Calculated properties

BKS (force field) run on silicon dioxide in P6422, -0.8% isotropic strain within the (0001) plane finished: strain energy = 0.869 meV/atom, average in-plane stress (tensile positive) = -1.260 GPa
DFT (PBE) run on intermetallic Ti3Sn in Pm-3m, ε_[001] = -1.5%, uniaxial (remark: without LO-TO splitting) finished: highest Γ-point phonon frequency = 247 cm⁻¹
DFT (PBE) run on PtPdSe2S2, free-standing 2D crystal, strained +1.6% along both in-plane axes finished: conduction-band effective mass = 0.70 m0
DFT (PBEsol) run on titanium orthosilicate in Cmmm finished: conduction-band effective mass = 0.82 m0
DFT (PBEsol) run on Cd4Hg2S3Se3 in P3m1 finished: atomic volume = 26.6 Å³ per atom
SevenNet-0 (machine-learned potential) run on LaSc2FeO6 in R32 (remark: without LO-TO splitting) finished: highest Γ-point phonon frequency = 664 cm⁻¹
DFT (r2SCAN) run on BaSrSnZrO6 in Pmmm (remark: doubtful) finished: reciprocal of the direction-averaged inverse hole effective mass = 1.211 m0
DFT (PBEsol) run on Cd3SeTe2 in P3m1 finished: softest optical mode frequency at q = 0 (negative if unstable) = 27.57 cm⁻¹
DFT (r2SCAN) run on AgCu2Co2 in R3m (remark: doubtful: it includes the strain energy of another functional's geometry) finished: ΔH_f = 0.25 eV atom⁻¹
SevenNet-l3i5 (machine-learned potential) run on VTaNbC3 in I4mm (remark: without LO-TO splitting) finished: highest Γ-point phonon frequency = 762 cm⁻¹
PBE+U run on titania in P3221 finished: atomic volume = 20.6 Å³ per atom [lab value: TiO2 (P42/mnm): volume = 10.41 Å³/atom (diffraction)]
DFT-LDA run on halite (table salt) (remark: doubtful; without LO-TO splitting) finished: highest Γ-point phonon frequency = 202 cm⁻¹ [lab value: NaCl (Fm-3m): highest zone-centre phonon = 164 cm⁻¹ (film, far-infrared transmission)]
DFT (PBE) run on stannic oxide in P3221 finished: theoretical energy band gap = 1.90 eV [lab value: SnO2 (P42/mnm): band gap = 3.54 eV]
GLLB-SC run on Cd2Zn2Se3Te in Pmm2 finished: conduction-band effective mass = 0.09 m0
DFT (PBE) run on Au2CuAl in P-6m2, at 4 GPa finished: theoretical energy band gap = 0.00 eV
DFT (r2SCAN) run on Lu3GeN3O2 in Fmm2 finished: atomic volume = 12.0 Å³ per atom
DFT (PBE) run on Hf2Ti2C3N in R3m, at 12 GPa finished: DOS near E_F (about ±0.2 eV) = 0.179 states/eV per atom
DFT-LDA run on lead copper nitride (Pb2CuN2) in I4/mmm finished: theoretical energy band gap = 0.00 eV
DFT (r2SCAN) run on intermetallic AgCuSn in I4/mmm finished: ΔH_f = 0.10 eV atom⁻¹
DFT (PBEsol) run on Cd2HgSeTe2 in P3m1, +0.75% biaxial strain in the (0001) plane finished: atomic volume = 32.7 Å³ per atom
DFT (PBE) run on ErCo4Si in P-6m2 finished: DOS near E_F (about ±0.2 eV) = 1.754 states/eV per atom, spin polarisation near the Fermi level = -75.51 %, largest atomic spin magnetic moment = 2.495 Bohr magnetons
DFT (PBEsol) run on VMoC2 in P4/mmm, on the lattice of VNbC2 finished: DOS near E_F (about ±0.2 eV) = 0.586 states/eV per atom, mean Fermi velocity ⟨v_F⟩ = 5.253 10⁵ m/s, Hill-averaged shear modulus G_H = 179.7 GPa, isotropic Young's modulus in the Voigt–Reuss–Hill (VRH) scheme = 442.3 GPa, c11 = 504.7 GPa, c12 = 181.3 GPa
AM05 run on GeSi2O6 in C2, +0.5% isotropic strain within the (100) plane finished: conduction-band effective mass = 0.56 m0
SevenNet-l3i5 (machine-learned potential) run on KTaF6 in P42/mcm finished: atomic volume = 17.8 Å³ per atom